Simulation summary

DFT (PBEsol) run on Pt2NiCu3 in P-3m1, No. 164, (0001) in-plane biaxial strain of +2%, no out-of-plane cell relaxation finished: electronic DOS in a window of about ±0.2 eV centered on the Fermi energy = 0.897 states/eV per atom, spin polarization near the Fermi level = -52.57 %, maximum local spin moment = 0.764 Bohr magnetons
DFT (PBE) run on ZrTiSi4 in F222, No. 22, biaxially strained by -0.8% in the (010) plane finished: electronic DOS in a window of about ±0.2 eV centered on the Fermi energy = 0.353 states/eV per atom, strain energy per atom = 2.521 meV/atom, direction-averaged in-plane stress σip (positive for tension) = -3.321 GPa
DFT (PBE) run on L12 Pt3Zn in Pm-3m, No. 221 finished: electronic DOS in a window of about ±0.2 eV centered on the Fermi energy = 0.907 states/eV per atom, mean Fermi speed = 4.274 10⁵ m/s
DFT (PBEsol) run on Sc3V3Bi2 in Amm2, No. 38, at p = 2 GPa (remark: doubtful) finished: electronic DOS in a window of about ±0.2 eV centered on the Fermi energy = 1.164 states/eV per atom
DFT (r2SCAN) run on Sr2HfFeO6 in Fm-3m, No. 225, biaxially strained by +1.6% in the (001) plane (remark: doubtful) finished: electronic DOS in a window of about ±0.2 eV centered on the Fermi energy = 0.145 states/eV per atom, spin polarization near the Fermi level = 99.99 %, maximum local spin moment = 3.491 Bohr magnetons, strain energy per atom = -15.19 meV/atom
rev-vdW-DF2 run on HfTi2Se5Te, sheet, on the lattice of HfZr2Se5Te (remark: doubtful) finished: electronic DOS in a window of about ±0.2 eV centered on the Fermi energy = 0.190 states/eV per atom
DFT (PBE) run on MoReS4, 2D form, +1% uniaxial strain along the shortest lattice vector, other dimensions fixed finished: electronic DOS in a window of about ±0.2 eV centered on the Fermi energy = 0.527 states/eV per atom
WC run on NbP in F-43m finished: electronic DOS in a window of about ±0.2 eV centered on the Fermi energy = 1.107 states/eV per atom, mean Fermi speed = 2.874 10⁵ m/s
rSCAN run on AuCrTe2 in P-3m1 finished: electronic DOS in a window of about ±0.2 eV centered on the Fermi energy = 0.338 states/eV per atom, mean Fermi speed = 5.583 10⁵ m/s, spin polarization near the Fermi level = 35.19 %, maximum local spin moment = 3.500 Bohr magnetons
DFT (PBEsol) run on Ni finished: electronic DOS in a window of about ±0.2 eV centered on the Fermi energy = 1.644 states/eV per atom, mean Fermi speed = 2.885 10⁵ m/s, spin polarization near the Fermi level = -79.29 %, Voigt–Reuss–Hill shear modulus = 108.8 GPa, VRH-averaged elastic modulus E = 282.0 GPa, elastic constant C11 = 318.9 GPa; vs experimental value: shear modulus = 76 GPa (electroformed), Young's modulus = 214 GPa (cold drawn), C11 = 250.8 GPa (fcc, single crystal, 300 K, adiabatic)
DFT (PBEsol) run on HfZrTaSe6, 2D form, both in-plane lattice constants changed by -0.75% finished: electronic DOS in a window of about ±0.2 eV centered on the Fermi energy = 0.326 states/eV per atom, strain energy per atom = 1.217 meV/atom, mean in-plane 2D stress (positive = tensile) = -0.712 N/m
AM05 run on Mg3Cu3As4 in P-43m finished: electronic DOS in a window of about ±0.2 eV centered on the Fermi energy = 0.502 states/eV per atom
PBE+D3(BJ) run on ZrPtSe4 in P-3m1, No. 164 finished: electronic DOS in a window of about ±0.2 eV centered on the Fermi energy = 0.175 states/eV per atom
DFT (PBE) run on Ni3Cd3S4 in Pm (remark: doubtful) finished: electronic DOS in a window of about ±0.2 eV centered on the Fermi energy = 0.285 states/eV per atom
DFT (PBE) run on Ta2W2MoN5 in C2, No. 5, at p = 4 GPa finished: electronic DOS in a window of about ±0.2 eV centered on the Fermi energy = 0.401 states/eV per atom
SCAN run on RhMg in Pm-3m, No. 221, at the lattice parameters of RhAl finished: electronic DOS in a window of about ±0.2 eV centered on the Fermi energy = 0.427 states/eV per atom
DFT (PBE) run on Rb in P1 finished: electronic DOS in a window of about ±0.2 eV centered on the Fermi energy = 0.887 states/eV per atom, E − E(I41/amd) = -56.77 meV/atom
DFT (PBE) run on IrCo2 in P-3m1, No. 164, uniaxial ε_[0001] = +2.4%, ε⊥ = 0 (remark: not the ground state) finished: electronic DOS in a window of about ±0.2 eV centered on the Fermi energy = 1.290 states/eV per atom, mean Fermi speed = 3.116 10⁵ m/s, spin polarization near the Fermi level = -22.34 %, maximum local spin moment = 1.740 Bohr magnetons
DFT (LDA) run on NaAsTe2 in P4/mbm, No. 127 finished: electronic DOS in a window of about ±0.2 eV centered on the Fermi energy = 0.750 states/eV per atom
DFT (LDA) run on Fe2AgCo in Cmmm finished: electronic DOS in a window of about ±0.2 eV centered on the Fermi energy = 0.696 states/eV per atom, spin polarization near the Fermi level = -45.44 %, maximum local spin moment = 2.644 Bohr magnetons
DFT (PBEsol) run on sudburyite (PdSb) finished: electronic DOS in a window of about ±0.2 eV centered on the Fermi energy = 0.453 states/eV per atom, mean Fermi speed = 8.140 10⁵ m/s, Tm = 1045 K; vs experimental value: melting point = 1078 K
PBE+D3(BJ) run on TiMoS4 in P-6m2, No. 187 (remark: doubtful) finished: electronic DOS in a window of about ±0.2 eV centered on the Fermi energy = 0.201 states/eV per atom
DFT (PBE) run on Lu2In3Ga3 in Pmm2 (remark: doubtful) finished: electronic DOS in a window of about ±0.2 eV centered on the Fermi energy = 0.384 states/eV per atom
PW91 run on TiAl2 in Cmmm, No. 65, [100] axis strained uniaxially by -2.4% finished: electronic DOS in a window of about ±0.2 eV centered on the Fermi energy = 0.425 states/eV per atom
PBEsol+D3(BJ) run on BePbAs2 in R3m, No. 160 finished: electronic DOS in a window of about ±0.2 eV centered on the Fermi energy = 0.132 states/eV per atom
r²SCAN+D3(BJ) run on TiOCl in Pmmn, No. 59, biaxially strained by +3% in the (001) plane finished: electronic DOS in a window of about ±0.2 eV centered on the Fermi energy = 0.528 states/eV per atom
DFT (PBE) run on HfCr3N4 in Pm-3m, No. 221 (remark: not the ground state) finished: electronic DOS in a window of about ±0.2 eV centered on the Fermi energy = 0.312 states/eV per atom, spin polarization near the Fermi level = 23.14 %, maximum local spin moment = 2.682 Bohr magnetons
DFT (r2SCAN) run on PdAuSn8 in C222, No. 21 finished: electronic DOS in a window of about ±0.2 eV centered on the Fermi energy = 0.362 states/eV per atom
SCAN run on Ru3Sn2 in R-3m, No. 166 finished: electronic DOS in a window of about ±0.2 eV centered on the Fermi energy = 0.738 states/eV per atom, spin polarization near the Fermi level = -30.15 %, maximum local spin moment = 0.554 Bohr magnetons
optB88-vdW run on CoNiCuAl3 in Amm2, No. 38 finished: electronic DOS in a window of about ±0.2 eV centered on the Fermi energy = 0.421 states/eV per atom
vdW-DF-cx run on HfZrNi6B in P4mm, No. 99, at the lattice parameters of HfZrIr6B finished: electronic DOS in a window of about ±0.2 eV centered on the Fermi energy = 0.997 states/eV per atom
revTPSS run on InZn3 in Pmm2, No. 25, at the lattice parameters of CdZn3 finished: electronic DOS in a window of about ±0.2 eV centered on the Fermi energy = 0.357 states/eV per atom, mean Fermi speed = 11.55 10⁵ m/s